Computed values

| crystal | system | experiment | theory | volume [Å³ per atom] |
|---|---|---|---|---|
| ZnO | biaxial ε∥ = -0.8%, (112̄0) plane | unstrained ZnO (P63mc): volume = 11.90 Å³/atom (293 K, diffraction) | r2SCAN | 11.8 |